Calculated properties

Within r2SCAN, hexagonal Hf3Ti2Al3 (space group P6_3/mcm) is found to have a maximum magnetic moment on an individual atom of 0.54 Bohr magnetons, a volume magnetization μ0M of 0.00 T, a Fermi-level spin polarization magnitude of 0.00 % and a min(E_non-FM) − EFM of -4 meV per magnetic atom.
Within r2SCAN+U+rVV10, monoclinic Ni5(TeO3)4Cl2 (space group C2/c) is found to have an atomic volume of 14.6 Å³/atom. As measured, it has a volume of 14.85 Å³/atom (diffraction).
Within r2SCAN, the (001) tetragonal PtCuIn4 surface (space group P4/mmm) is found to have an electron work function of 4.17 eV.
Cd4BeTe5 (space group I-4) was studied in derived from HSE06, and from the study of doping limits (r2SCAN+rVV10, against HSE06's band edges), where its energy span from the hole-doping limit to the electron-doping limit equals 2.20 eV.